Calculations on V8NbTaHf2 in R3m with DFT-PBEsol (remark: doubtful) yield a N(E) within ~0.4 eV of EF of 1.466 states/eV per atom.

With PBE+D3(BJ), we obtain for PtTe2 in C2/m a N(E) within ~0.4 eV of EF of 0.385 states/eV per atom, an isotropically averaged Drude plasma energy of 4.930 eV and a direction-averaged ρλ of 15.66 10⁻¹⁶ Ω m². Measurements on PtTe2 (P-3m1) find a plasma energy of 3.43 eV (in the basal plane, 10 K, Drude-Lorentz fit to infrared conductivity).

Calculations on B1 ZrC with DFT (LDA) yield a N(E) within ~0.4 eV of EF of 0.166 states/eV per atom.

With MS2, we obtain for PdHf2 in I4/mmm (remark: doubtful: the run may have ended in a false, metastable or unconverged electronic or spin state) a N(E) within ~0.4 eV of EF of 1.334 states/eV per atom.

With DFT (LDA), we obtain for Sn substituting for Nb in NbMo2 in P-3m1 (under +2.4% of biaxial strain in the (0001) plane ({111} on the underlying cubic axes), 11.1% Sn) a N(E) within ~0.4 eV of EF of 0.635 states/eV per atom.

With DFT-r2SCAN, we obtain for Pd in I4/mmm (under +1% of biaxial strain in the (001) plane) (remark: doubtful) a N(E) within ~0.4 eV of EF of 1.550 states/eV per atom.

With DFT-r2SCAN, we obtain for iron on the titanium site in δ-TiH2 in Fm-3m (substituted fraction x = 1/8) a N(E) within ~0.4 eV of EF of 0.423 states/eV per atom, a DOS spin polarization near EF of -26.05 %, a net spin magnetization integrated over the cell of 1.682 μB and a maximum spin magnetic moment on a single atom of 2.737 μB.

Calculations on a neutral niobium-on-hafnium antisite in NbZrHfN3 in I4mm (calculated in a cell of 30 atoms) with r2SCAN+rVV10 yield a N(E) within ~0.4 eV of EF of 0.308 states/eV per atom.

With PBE+D4, we obtain for a neutral Ba vacancy in BaAl4 in I4/mmm (25-atom cell) a N(E) within ~0.4 eV of EF of 0.316 states/eV per atom.

Calculations on boron on the carbon site (4-fold site) in TaSi3C2Ge2 in Pm (25% B-doped) with DFT (LDA) yield a N(E) within ~0.4 eV of EF of 0.296 states/eV per atom.

With PW91, we obtain for Cd2SSe in R-3m (remark: doubtful) a N(E) within ~0.4 eV of EF of 0.123 states/eV per atom.

With DFT-PBEsol, we obtain for A15 AuTi3 a N(E) within ~0.4 eV of EF of 1.085 states/eV per atom.

Calculations on bismuth on the niobium site (next to 3 C and 2 N) in VNb3C2N2 in P-6m2 (16.7% Bi-doped) with DFT-PBE yield a N(E) within ~0.4 eV of EF of 0.497 states/eV per atom and a DOS spin polarization near EF of 1.94 %.

Calculations on a neutral Ir-on-As antisite in IrNiAs in P4/nmm (24-atom cell) with DFT-PBE yield a N(E) within ~0.4 eV of EF of 0.704 states/eV per atom.

Calculations on hafnium on the tantalum site in TaZrC2 in R-3m (substituted fraction x = 1/7) with DFT-PBE yield a N(E) within ~0.4 eV of EF of 0.261 states/eV per atom.

With LAK, we obtain for V2AsP in Amm2 a N(E) within ~0.4 eV of EF of 0.624 states/eV per atom.